Simulation summary

InCuPbS<sub>3</sub> [Ama2]
functional: PET-OMat-S (machine-learned potential)
remark: without LO-TO splitting
top zone-centre optical mode: 293 cm-1

CsPo [P63/mmc]
functional: DFT-PBEsol
remark: without LO-TO splitting
top zone-centre optical mode: 96 cm-1

Zr<sub>2</sub>Sn [P4/nmm]
functional: PET-MAD-S 1.6 (machine-learned potential)
remark: without LO-TO splitting
top zone-centre optical mode: 240 cm-1

Ta<sub>2</sub>MoO<sub>8</sub> [Cmm2]
functional: PET-MAD-S 1.6 (machine-learned potential)
remark: without LO-TO splitting
top zone-centre optical mode: 900 cm-1

BaYAlO<sub>4</sub> [I4mm]
functional: DFT-r2SCAN
remark: without LO-TO splitting
top zone-centre optical mode: 727 cm-1

In<sub>3</sub>PAs<sub>2</sub> [P-3m1]
functional: GFN1-xTB (tight binding)
remark: without LO-TO splitting
top zone-centre optical mode: 293 cm-1

C<sub>14</sub>H<sub>4</sub>S<sub>12</sub> [P-1], under 6 GPa
functional: rVV10
remark: without LO-TO splitting
top zone-centre optical mode: 3115 cm-1

LiBa<sub>4</sub>Nb<sub>3</sub>O<sub>12</sub> [Im-3m]
functional: SevenNet-0 (machine-learned potential)
remark: without LO-TO splitting
top zone-centre optical mode: 736 cm-1

Tl3AsS3 [R3m], -1.6% biaxial strain in the (0001) plane
functional: DFT-PBEsol
remark: without LO-TO splitting
top zone-centre optical mode: 344 cm-1
lab value: unstrained Tl3AsS3 (R3m): highest zone-centre phonon 357 cm⁻¹ (powder, 77 K, infrared absorption)

ScAgCuAl [F-43m]
functional: PET-OMat-S (machine-learned potential)
remark: without LO-TO splitting
top zone-centre optical mode: 245 cm-1

TiMoCu<sub>4</sub>Ag<sub>2</sub> [P-4m2]
functional: SevenNet-0 (machine-learned potential)
remark: without LO-TO splitting
top zone-centre optical mode: 222 cm-1

Ti4InSnC2 [P-6m2]
functional: DFT-HSE06
remark: without LO-TO splitting
top zone-centre optical mode: 638 cm-1

Ti<sub>2</sub>Co<sub>3</sub>Al [P4/mmm]
functional: DFT-PBEsol
remark: without LO-TO splitting
top zone-centre optical mode: 366 cm-1

rhombohedral UCdO<sub>4</sub>, biaxially strained by +1.5% in the (0001) plane
functional: DFT-r2SCAN
remark: without LO-TO splitting
top zone-centre optical mode: 666 cm-1

α-Li<sub>3</sub>N, (0001)-plane biaxial strain: +2%, cell clamped out of plane
functional: DFT-r2SCAN
remark: without LO-TO splitting
top zone-centre optical mode: 683 cm-1

WIr<sub>2</sub>Co [Amm2]
functional: DFT-PBEsol
remark: without LO-TO splitting
top zone-centre optical mode: 237 cm-1

GeSSe [P2]
functional: rev-vdW-DF2
remark: doubtful: it relaxed to a cell whose proportions differ from the given one's by over 8%; without LO-TO splitting
top zone-centre optical mode: 393 cm-1

La<sub>6</sub>Co<sub>2</sub>Ni [P-31m]
functional: DFT-PBEsol
remark: without LO-TO splitting
top zone-centre optical mode: 160 cm-1

Co<sub>2</sub>Zn<sub>2</sub>Ni<sub>3</sub> [R3m]
functional: SevenNet-l3i5 (machine-learned potential)
remark: without LO-TO splitting
top zone-centre optical mode: 319 cm-1

W<sub>4</sub>IrPtNi<sub>2</sub>Al<sub>8</sub> [Fmm2]
functional: MACE-MPA-0 (machine-learned potential)
remark: doubtful: it relaxed to a cell whose proportions differ from the given one's by over 8%; without LO-TO splitting
top zone-centre optical mode: 336 cm-1

AlCo<sub>2</sub>Cu<sub>4</sub> [P1]
functional: MACE-MPA-0 (machine-learned potential)
remark: without LO-TO splitting
top zone-centre optical mode: 289 cm-1

FeGe<sub>2</sub>SeTe<sub>2</sub> [C2/m]
functional: MACE-MPA-0 (machine-learned potential)
remark: without LO-TO splitting
top zone-centre optical mode: 178 cm-1

Au<sub>3</sub>NbTe<sub>4</sub> [P-42m]
functional: MACE-MPA-0 (machine-learned potential)
remark: without LO-TO splitting
top zone-centre optical mode: 200 cm-1

PdS<sub>5</sub> [C2/m]
functional: DFT-r2SCAN
remark: doubtful: it relaxed to a cell whose proportions differ from the given one's by over 8%; without LO-TO splitting
top zone-centre optical mode: 474 cm-1

C10H6Tl2F4N4 [C2/m], at 3 GPa
functional: r2SCAN+D3(BJ)
remark: without LO-TO splitting
top zone-centre optical mode: 3291 cm-1

NiPtIr6 [P4/nmm]
functional: SevenNet-0 (machine-learned potential)
remark: without LO-TO splitting
top zone-centre optical mode: 186 cm-1

Cd<sub>3</sub>Hg<sub>4</sub>STe<sub>6</sub> [R3m]
functional: PET-OMAD-S (machine-learned potential)
remark: without LO-TO splitting
top zone-centre optical mode: 241 cm-1

SrLuFe<sub>2</sub>O<sub>5</sub> [P4/mmm]
functional: PET-OMat-S (machine-learned potential)
remark: without LO-TO splitting
top zone-centre optical mode: 590 cm-1

ordered InAs<sub>0.375</sub>Sb<sub>0.625</sub> [C222]
functional: SevenNet-l3i5 (machine-learned potential)
remark: without LO-TO splitting
top zone-centre optical mode: 122 cm-1

Zr<sub>4</sub>N<sub>3</sub> [R-3m]
functional: PET-MAD-S 1.6 (machine-learned potential)
remark: without LO-TO splitting
top zone-centre optical mode: 473 cm-1

CaSnAs2O8 [C2/m]
functional: SevenNet-l3i5+D3(BJ) (machine-learned potential)
remark: without LO-TO splitting
top zone-centre optical mode: 903 cm-1

FePtPd<sub>2</sub> [P3m1]
functional: EAM (force field)
remark: without LO-TO splitting
top zone-centre optical mode: 254 cm-1